Computed values

With DFT (PBEsol), we obtain for ZnCu2Mg2Si in No. 63 (compare: mixture) a volume V from the PBE functional revised for solids (PBEsol) of 14.41 Å^3/atom and a PBEsol formation enthalpy ΔHf at 0 K of -0.211 eV/atom.
In the lab, MgO2 (Pa-3) shows a formation enthalpy of -148.9 kcal/mol (298 K). With DFT (PBEsol), we obtain for cubic MgO2 (compare: mixture) a volume V from the PBE functional revised for solids (PBEsol) of 9.45 Å^3/atom and a PBEsol formation enthalpy ΔHf at 0 K of -1.755 eV/atom.
Calculations on Sc3B5C in P-62m (compare: elements) with DFT (PBEsol) yield a volume V from the PBE functional revised for solids (PBEsol) of 9.43 Å^3/atom and a PBEsol formation enthalpy ΔHf at 0 K of -0.864 eV/atom.
Calculations on AlIr4RhSc2B2 in No. 127 (compare: elements) with DFT (PBEsol) yield a volume V from the PBE functional revised for solids (PBEsol) of 13.01 Å^3/atom and a PBEsol formation enthalpy ΔHf at 0 K of -0.943 eV/atom.
Calculations on SnCoO3 in No. 148 (compare: mixture) with DFT (PBEsol) yield a volume V from the PBE functional revised for solids (PBEsol) of 11.21 Å^3/atom, a PBEsol formation enthalpy ΔHf at 0 K of -1.199 eV/atom and a largest atomic magnetic moment calculated with the PBEsol functional of 2.44 μ_B.
Calculations on PtScSi in No. 189 (compare: structure) with DFT (PBEsol) yield a volume V from the PBE functional revised for solids (PBEsol) of 15.91 Å^3/atom and a PBEsol formation enthalpy ΔHf at 0 K of -1.210 eV/atom.
With DFT (PBEsol), we obtain for PdNiTe2 in No. 164 (compare: elements) a volume V from the PBE functional revised for solids (PBEsol) of 19.38 Å^3/atom and a PBEsol formation enthalpy ΔHf at 0 K of -0.292 eV/atom.
Calculations on Cr2Li2Si2O11 in No. 1 (compare: mixture) with DFT (PBEsol) yield a volume V from the PBE functional revised for solids (PBEsol) of 14.13 Å^3/atom and a PBEsol formation enthalpy ΔHf at 0 K of -2.246 eV/atom.
With DFT (PBEsol), we obtain for InY2As in No. 63 (compare: mixture) a volume V from the PBE functional revised for solids (PBEsol) of 25.51 Å^3/atom and a PBEsol formation enthalpy ΔHf at 0 K of -1.033 eV/atom.
Experimentally, MoC (P-6m2) has a formation enthalpy of -8.4 kJ/mol (simple hexagonal, 298 K). Calculations on γ-MoC in P-6m2 (compare: mixture) with DFT (PBEsol) yield a volume V from the PBE functional revised for solids (PBEsol) of 10.16 Å^3/atom and a PBEsol formation enthalpy ΔHf at 0 K of -0.214 eV/atom.
With DFT (PBEsol), we obtain for LuPbO2F in No. 62 (compare: mixture) a volume V from the PBE functional revised for solids (PBEsol) of 15.74 Å^3/atom and a PBEsol formation enthalpy ΔHf at 0 K of -2.724 eV/atom.
Experimentally, OsBa2LiO6 (Fm-3m) has a volume of 13.31 Å³/atom (diffraction). With DFT (PBEsol), we obtain for double perovskite OsBa2LiO6 (compare: elements) a volume V from the PBE functional revised for solids (PBEsol) of 12.92 Å^3/atom, a PBEsol formation enthalpy ΔHf at 0 K of -2.153 eV/atom and a largest atomic magnetic moment calculated with the PBEsol functional of 0.11 μ_B.
With DFT (PBEsol), we obtain for CoTiO5H3 in No. 1 (compare: mixture) a volume V from the PBE functional revised for solids (PBEsol) of 8.46 Å^3/atom and a PBEsol formation enthalpy ΔHf at 0 K of -1.667 eV/atom.
With DFT (PBEsol), we obtain for La2H3Se in No. 164 (compare: mixture) a volume V from the PBE functional revised for solids (PBEsol) of 16.01 Å^3/atom and a PBEsol formation enthalpy ΔHf at 0 K of -1.084 eV/atom.
With DFT (PBEsol), we obtain for Ni3Mg5Li2O10 in No. 2 (compare: mixture) a volume V from the PBE functional revised for solids (PBEsol) of 8.88 Å^3/atom, a PBEsol formation enthalpy ΔHf at 0 K of -1.960 eV/atom and a largest atomic magnetic moment calculated with the PBEsol functional of 0.94 μ_B.
With DFT (PBEsol), we obtain for Os3ThB2 in No. 191 (compare: mixture) a volume V from the PBE functional revised for solids (PBEsol) of 13.54 Å^3/atom and a PBEsol formation enthalpy ΔHf at 0 K of -0.368 eV/atom.